At the r2SCAN meta-GGA level, HfTiO4 (Pbcn) shows a formation energy from the elements of -3.5 eV atom⁻¹. In experiments on HfTiO4 (orthorhombic alpha-PbO2 type, disordered, Pbcn), the formation enthalpy is -2034 kJ/mol (powder, 298 K, oxide-melt solution calorimetry with tabulated oxide enthalpies). At the r2SCAN meta-GGA level, AgScV2Te4 (P21/m) (temperature: 300) shows a four-phonon contribution to the total scattering rate of heat-carrying phonons at 300 K (BTE, r2SCAN) of 15.8 % and a r2SCAN BTE mean free path Λ50 at 50% thermal conductivity accumulation at 300 K of 9.0 nm. According to r2SCAN meta-GGA, ZnCuLi4Si2 (P-6m2) has a rigidity modulus of 43 GPa and a Young's modulus E of 101 GPa. At the r2SCAN meta-GGA level, ordered Mg0.8Cd0.2Se0.1S0.9 (P3m1) (temperature: 300) shows a lattice contribution to the c-axis thermal conductivity at 300 K from Boltzmann transport theory at the r2SCAN level of 2.89 W/(m·K).